First-principles data

Crystal & Space group & Case & Method & Remark & Result & lab value \\
\hline
Bi$_2$O$_3$ & Pbcn, #60 & neutral He in an interstitial position, 40 atoms per supercell & rMS-RPBEl & - & calculated maximum gap around the Fermi energy 2.218 eV; calculated occupied-unoccupied gap 2.218 eV & undoped Bi2O3 (α, monoclinic, P21/c): band gap 2.8 eV \\
CaBi$_2$O$_6$ & P$\bar{3}$1m, #162 & - & DD-PBE0 & - & calculated maximum gap around the Fermi energy 3.181 eV; calculated occupied-unoccupied gap 3.181 eV & - \\
CaH2F4 & Fddd & - & HSE & - & calculated maximum gap around the Fermi energy 9.986 eV; calculated occupied-unoccupied gap 9.986 eV & - \\
SnGe$_5$Si$_8$ & Imm2, #44 & - & GW (G0W0@r2SCAN) & - & calculated maximum gap around the Fermi energy 0.542 eV; calculated occupied-unoccupied gap 0.542 eV & - \\
NaLa2RuO6 & P21/c & Ba substituting for La, 1 in 8 & HSE & not the ground state; doubtful & calculated maximum gap around the Fermi energy 1.111 eV & - \\
TiO$_2$-II & Pbcn, #60 & H-for-O substitution, 1 out of 32 & DFT-LDA & doubtful: the moment doesn't fit the electron count, so bands are partly filled on this k-mesh & calculated maximum gap around the Fermi energy 2.499 eV; calculated occupied-unoccupied gap 0.000 eV & TiO2 (Pbcn): optical gap 3.18 eV (nanostructure, roughly, taken as an indirect gap, at an unstated temperature, by EELS and diffuse reflectance, on a nanocrystalline powder) \\
Fr$_2$NaFeCl$_6$ & Fm$\bar{3}$m, #225 & Mg-for-Fe substitution, 1 out of 4 & GGA-PBEsol & - & calculated maximum gap around the Fermi energy 0.509 eV; calculated occupied-unoccupied gap 0.000 eV & - \\
HgZn$_3$Se$_4$ & Pmn2$_1$, #31 & Cd-for-Zn substitution (site 2 of 2), doped with 4.17% cadmium & HISS+SOC & - & calculated maximum gap around the Fermi energy 1.951 eV; calculated occupied-unoccupied gap 1.951 eV & - \\
Sr3V2O8 & R-3m & - & DD-r2SCANH & - & calculated maximum gap around the Fermi energy 6.368 eV; calculated occupied-unoccupied gap 6.368 eV & optical gap 3.75 eV (powder, diffuse reflectance edge) \\
Mg$_2$BiPO$_6$ & Cmcm, #63 & Ge-for-P substitution, 1 out of 4 & HSE & - & calculated maximum gap around the Fermi energy 3.041 eV; calculated occupied-unoccupied gap 1.785 eV; total magnetization of the cell 1 μ_B; largest local spin magnetic moment μ$_{spin}$ 0.736 μ_B & - \\
SnGe$_2$Si$_3$N$_8$ & R3m, #160 & neutral Ge-on-Si antisite defect, 28 atoms per supercell & DFT-LDA & - & calculated maximum gap around the Fermi energy 2.454 eV; calculated occupied-unoccupied gap 2.454 eV & - \\
Ga$_3$AlN$_2$P$_2$ & Amm2, #38 & - & HSE & - & calculated maximum gap around the Fermi energy 0.385 eV; calculated occupied-unoccupied gap 0.385 eV & - \\
HgZnSeTe & P$\bar{4}$m2, #115 & Li-for-Zn substitution (next to 4 Se), 1 out of 8 & HSE & - & calculated maximum gap around the Fermi energy 0.863 eV; calculated occupied-unoccupied gap 0.000 eV & - \\
LaVO$_4$ & I4$_1$/a, #88 & - & WC & - & calculated maximum gap around the Fermi energy 3.103 eV; calculated occupied-unoccupied gap 3.103 eV & LaVO4 (monoclinic monazite, P21/c): band gap 3.5 eV (powder) \\
CsSiP$_2$O$_7$F & P2$_1$, #4 & Ge-for-P substitution (site 2 of 2), 1 out of 8 & HSE & - & calculated maximum gap around the Fermi energy 4.820 eV; calculated occupied-unoccupied gap 1.905 eV; total magnetization of the cell 1 μ_B; largest local spin magnetic moment μ$_{spin}$ 0.780 μ_B & - \\
LiTaO$_3$ & Cmcm, #63 & - & HSE06@PBE & - & calculated maximum gap around the Fermi energy 5.588 eV; calculated occupied-unoccupied gap 5.588 eV & LiTaO3 (R3c): band gap 4.7 eV \\